Simulation summary

Task: estimate the HSE06+D3 result for Hg2BF7 [R-3, rhombohedral].
Answer: net magnetic moment 0.00 μB/atom

Q: What does r²SCANh give for Cu24As7PoS31Cl [Cm]?
A: The net magnetic moment is 0.00 μB/atom.

Task: estimate the GGA-PBEsol result for SnIn2AcBa4O10 [P4/mmm, tetragonal].
Answer: net magnetic moment 0.00 μB/atom

Q: What does r²SCAN+rVV10 give for Ni3U3Sb4 [I-43d, cubic] (remark: the magnetic order is undecided)?
A: The net magnetic moment is 0.20 μB/atom.

Q: What does r²SCAN give for YLi6Sb3 [R-3m, rhombohedral]?
A: The net magnetic moment is 0.00 μB/atom.

Task: estimate the r²SCAN result for LaB2C2 [P4/mbm].
Answer: net magnetic moment 0.00 μB/atom

Task: estimate the r²SCAN+U result for perovskite TiGdO3.
Answer: net magnetic moment 1.20 μB/atom
Measurements on it find a saturation moment per atom of 1.216 μB (single crystal, 5 K, vibrating-sample magnetometry at 9 T).

Task: estimate the r²SCAN+rVV10 result for Ta6C2NCl6 [P-31m, trigonal].
Answer: net magnetic moment 0.00 μB/atom

Task: estimate the r²SCAN result for U2CaSrO8 [P2/m, monoclinic].
Answer: net magnetic moment 0.00 μB/atom

Task: estimate the HSEsol result for Al3TeS2 [Cm, monoclinic].
Answer: net magnetic moment 0.00 μB/atom

Task: estimate the r²SCAN result for GaFe [P6/mmm, hexagonal].
Answer: net magnetic moment 0.00 μB/atom

Q: What does r²SCAN give for PdMgTe [F-43m, cubic]?
A: The net magnetic moment is 0.00 μB/atom.

Q: What does r²SCAN give for Ga15InN16 [I-43m, cubic]?
A: The net magnetic moment is 0.00 μB/atom.

Task: estimate the r²SCAN result for Pd2AuIn [I4/mmm].
Answer: net magnetic moment 0.00 μB/atom

Q: What does r²SCAN give for Ta8CaO18F6 [Pmmm, orthorhombic]?
A: The net magnetic moment is 0.00 μB/atom.

Q: What does r²SCAN+rVV10 give for W5Mo2Te14 [Ama2]?
A: The net magnetic moment is 0.00 μB/atom.